Formula  Symmetry  System  Functional  Result  measured
monoclinic NbAlO4  -  (001) biaxial strain, ε = +1%  LDA  theoretical band-gap energy 3.42 eV  -
Sn3ZrS6Se2  C2/m  -  PBEsol  E_form -0.63 eV/atom  -
Ga3Ir3TiHf2Mg3  Imm2  under biaxial strain of +3.6% in the (001) plane, other dimensions fixed  vdW-DF2  theoretical smallest valence-to-conduction band gap at the same k-point 0.540 eV  -
IrTi3Ta2  R-3m  -  HSE06  lowest zone-center optical phonon frequency (negative if imaginary) 95.65 cm^-1  -
RhTiSc  P-62m  -  PET-OMAD-S (machine-learned potential)  E_form -0.61 eV/atom  -
Nb2Ti  I4/mmm  -  HSE06  DOS near E_F (about ±0.2 eV) 1.437 states/eV per atom; average electron speed at the Fermi level 3.704 10⁵ m/s  -
TiHf5S6  P-62m  under biaxial strain of +2% in the (0001) plane, other dimensions fixed  HSE06  theoretical band-gap energy 0.00 eV  -
NbYSr2O6  C2/m  -  HSE06  E_form -3.26 eV/atom  -
Ta2O5  C2/m  at a pressure of 3 GPa  B1WC  theoretical smallest valence-to-conduction band gap at the same k-point 3.414 eV  Ta2O5 (Amm2) at ambient pressure: band gap 4.0 eV (powder, diffuse reflectance)
ZnCdSSe  Cm  -  HSE06  mean bond length at the Cd site for 4-fold coordination 2.576 Å; mean bond length at the Zn site for 4-fold coordination 2.443 Å  -
Zn4Cd2S5Se  R3m  -  PET-MAD-S 1.6 (machine-learned potential)  elastic stiffness coefficient c44 20.72 GPa; isotropic Poisson ratio (VRH) 0.332; longitudinal wave velocity of the polycrystalline aggregate 4.657 km s⁻¹; v_t (polycrystal) 2.336 km s⁻¹; Debye characteristic temperature from elastic data 278.6 K  -
Al3RhIr2  Cmmm  under biaxial strain of +2% in the (001) plane, other dimensions fixed  HSE06  lowest zone-center optical phonon frequency (negative if imaginary) 106.4 cm^-1  -
Ag2PdZr  I4/mmm  -  r2SCAN  bulk resistivity × MFP, basal plane 11.80 10⁻¹⁶ Ω m²; out-of-plane (c-axis) ρλ product 47.80 10⁻¹⁶ Ω m²  -
Pt3Mo  P63/mmc  -  PBEsol+DMFT  largest lasting magnetic moment of any d shell in the paramagnetic regime 0.222 μ_B; largest instantaneous d-electron local moment 1.801 μ_B; QP mass enhancement 1.123  -
Ni2HfP2  I4/mmm  -  WC  E_form -0.84 eV/atom  -
BiMg3ClI2  Pm  -  r²SCAN+D4+SOC  hole effective mass m_h* harmonically averaged over directions 0.345 mₑ  -
Zr2InN  R3m  -  MACE-MPA-0 (machine-learned potential)  lowest zone-center optical phonon frequency (negative if imaginary) 79.15 cm^-1  -
GaInLi2Se4  I-4  -  MACE-MPA-0 (machine-learned potential)  elastic stiffness coefficient c44 25.19 GPa; isotropic Poisson ratio (VRH) 0.271; longitudinal wave velocity of the polycrystalline aggregate 3.584 km s⁻¹; v_t (polycrystal) 2.009 km s⁻¹; Debye characteristic temperature from elastic data 226.0 K  -
Cu5Co4  I4/mmm  lattice fixed to that of Co4Pt5  PBEsol  DOS near E_F (about ±0.2 eV) 1.000 states/eV per atom; degree of spin polarisation around E_F -69.04 %; largest on-site spin moment 1.830 μ_B  -
GaNiPtLa  R3m  -  PBEsol  mean atomic volume 19.2 Å^3/atom  -
Cu2SiS3  Cmc21  +2% [100] uniaxial strain, lateral dimensions fixed  PBEsol  theoretical smallest valence-to-conduction band gap at the same k-point 1.404 eV  unstrained Cu2SiS3 (Cc): band gap 2.56 eV (powder)
AuCuBa2O4  P4/mmm  (100) biaxial strain, ε = -3%  r2SCAN  mean atomic volume 16.2 Å^3/atom  -
Al4Ga2P3Sb3  P-4m2  -  PET-MAD-S 1.6+D3(BJ) (machine-learned potential)  Voigt–Reuss–Hill shear modulus 36.09 GPa; Young's modulus (Voigt–Reuss–Hill average) 91.30 GPa; elastic stiffness coefficient c11 119.6 GPa; elastic stiffness coefficient c12 25.93 GPa; elastic stiffness coefficient c13 47.90 GPa; elastic stiffness coefficient c33 99.81 GPa  -
Zn4Li5  P-3m1  -  PBEsol  K_0 41 GPa  -
CdRb2F4  I4/mmm  -  LDA  K_0 54 GPa  -
Al4Te3SeAt4  P1  at a pressure of 1 GPa  rVV10  theoretical smallest valence-to-conduction band gap at the same k-point 0.912 eV  -
GaScZnSe2STe  P1  -  MACE-MPA-0+D3(BJ) (machine-learned potential)  mean atomic volume 26.2 Å^3/atom  -
Bi3Y4Sb  Cmmm  -  PBEsol  theoretical band-gap energy 0.00 eV  -
Ir2RuW  I-4m2  -  r2SCAN  DOS near E_F (about ±0.2 eV) 0.680 states/eV per atom; average electron speed at the Fermi level 4.949 10⁵ m/s  -
TaNi3  P63/mmc  -  r²SCAN+rVV10  E_form -0.33 eV/atom  -
clausthalite (PbSe)  -  (110) biaxial strain, ε = -1.2%  LDA  energy relative to the unstrained structure 2.792 meV per atom; avg. in-plane stress (+ = tension) -1.376 GPa  -
Cs3At2IBr3Cl3  Cm  -  HSE06  theoretical band-gap energy 2.94 eV  -